Calculated properties

* Mg$_{3}$Zn$_{2}$Se$_{2}$Te$_{3}$ in Imm2: PET-OMat-S (machine-learned potential) (remark: without LO-TO splitting) highest zone-center phonon frequency 304 cm⁻¹
* SC16 GaAs in Pa-3, +2.4% biaxial strain in the (001) plane, other dimensions held: hybrid DFT (HSE06) energy relative to the unstrained cell 11.80 meV/atom, mean in-plane stress, positive in tension 3.579 GPa
* Sr2V3O8 in C2/m: MACE-MPA-0 (machine-learned potential) bulk modulus 108 GPa
* potassium sodium selenide KNaSe in P4/nmm: DFT (PBEsol) volume 28.3 Å³ per atom [experiment: KNaSe (Pnma): volume 28.00 Å³/atom (diffraction)]